Within r²SCAN+rVV10, Ba7Cu2Bi [Cmc2_1] is found to have a maximum atomic magnetic moment μ_max of 0.10 Bohr magnetons, a magnetic polarization J of 0.00 T and an abs(P(E_F)) of 0.00 %.

Within r2SCAN, Ni10Ge2BTe3 [Amm2] (remark: the magnetic order is undecided) is found to have a maximum atomic magnetic moment μ_max of 0.27 Bohr magnetons, a magnetic polarization J of 0.04 T, an abs(P(E_F)) of 17 % and an energy of the lowest non-ferromagnetic order relative to the ferromagnetic state of 0.0 meV per magnetic atom.

Within r²SCAN+U, wolframite-type FeWO4 is found to have a maximum atomic magnetic moment μ_max of 3.45 Bohr magnetons, a magnetic polarization J of 0.00 T and an energy of the lowest non-ferromagnetic order relative to the ferromagnetic state of -5 meV per magnetic atom. When it is measured, the ordered moment is 4.75 μB (for Fe, at 30 K, by neutron diffraction, on a powder).

Ba4La2Cu5TaO14 [P4/mbm] was studied in PBEsol (remark: the magnetic order is undecided), where its maximum atomic magnetic moment μ_max equals 0.06 Bohr magnetons, its magnetic polarization J equals 0.00 T, its abs(P(E_F)) equals 25 % and its energy of the lowest non-ferromagnetic order relative to the ferromagnetic state equals 1 meV per magnetic atom.

Zr4O [R-3m] was studied in r2SCAN (remark: the magnetic order is undecided), where its maximum atomic magnetic moment μ_max equals 0.10 Bohr magnetons, its magnetic polarization J equals 0.05 T and its abs(P(E_F)) equals 11 %.

Within HSE06, MnSn2O5 [P-1] is found to have a maximum atomic magnetic moment μ_max of 4.09 Bohr magnetons, a magnetic polarization J of 0.00 T and an energy of the lowest non-ferromagnetic order relative to the ferromagnetic state of -4 meV per magnetic atom.

CsHf2Sb2O [P4/mmm] was studied in r2SCAN (remark: the magnetic order is undecided), where its maximum atomic magnetic moment μ_max equals 0.04 Bohr magnetons, its magnetic polarization J equals 0.01 T, its abs(P(E_F)) equals 31 % and its energy of the lowest non-ferromagnetic order relative to the ferromagnetic state equals 2 meV per magnetic atom.

Ca2Y2Mn2O9 [P321] was studied in HSE06 (remark: the magnetic order is undecided), where its maximum atomic magnetic moment μ_max equals 2.49 Bohr magnetons, its magnetic polarization J equals 0.00 T and its energy of the lowest non-ferromagnetic order relative to the ferromagnetic state equals -4 meV per magnetic atom.

Cu3Ta4O12 [R3c] was studied in r2SCAN (remark: the magnetic order is undecided), where its maximum atomic magnetic moment μ_max equals 0.27 Bohr magnetons, its magnetic polarization J equals 0.05 T, its abs(P(E_F)) equals 100 % and its energy of the lowest non-ferromagnetic order relative to the ferromagnetic state equals 2 meV per magnetic atom.

Mn3Nb7O14 [Cmcm] was studied in r2SCAN (remark: the magnetic order is undecided), where its maximum atomic magnetic moment μ_max equals 4.19 Bohr magnetons, its magnetic polarization J equals 0.00 T, its abs(P(E_F)) equals 0.00 % and its energy of the lowest non-ferromagnetic order relative to the ferromagnetic state equals -3 meV per magnetic atom.

Within r2SCAN, Ni2ZrSb [Pmma] (remark: the magnetic order is undecided) is found to have a maximum atomic magnetic moment μ_max of 0.29 Bohr magnetons, a magnetic polarization J of 0.07 T, an abs(P(E_F)) of 26 % and an energy of the lowest non-ferromagnetic order relative to the ferromagnetic state of 1 meV per magnetic atom.

Ni(NO3)2 [Pa-3] was studied in r²SCAN+U (remark: the magnetic order is undecided), where its maximum atomic magnetic moment μ_max equals 1.73 Bohr magnetons, its magnetic polarization J equals 0.23 T and its energy of the lowest non-ferromagnetic order relative to the ferromagnetic state equals 1 meV per magnetic atom.

Within r2SCAN, Lu2Mn2B7C [Pmc21] is found to have a maximum atomic magnetic moment μ_max of 2.30 Bohr magnetons, a magnetic polarization J of 0.00 T, an abs(P(E_F)) of 0.00 % and an energy of the lowest non-ferromagnetic order relative to the ferromagnetic state of -7 meV per magnetic atom.

Cs4Zr9N12 [P-3m1] was studied in r²SCAN+rVV10 (remark: the magnetic order is undecided), where its maximum atomic magnetic moment μ_max equals 0.03 Bohr magnetons, its magnetic polarization J equals 0.01 T and its abs(P(E_F)) equals 2 %.

Cu7Al2O10 [C2/m] was studied in PBEsol (remark: the magnetic order is undecided), where its maximum atomic magnetic moment μ_max equals 0.36 Bohr magnetons, its magnetic polarization J equals 0.04 T, its abs(P(E_F)) equals 2 % and its energy of the lowest non-ferromagnetic order relative to the ferromagnetic state equals -3 meV per magnetic atom.

NbFeSn [F-43m] was studied in r2SCAN, where its maximum atomic magnetic moment μ_max equals 1.79 Bohr magnetons, its magnetic polarization J equals 0.21 T, its abs(P(E_F)) equals 100 % and its energy of the lowest non-ferromagnetic order relative to the ferromagnetic state equals 13 meV per magnetic atom.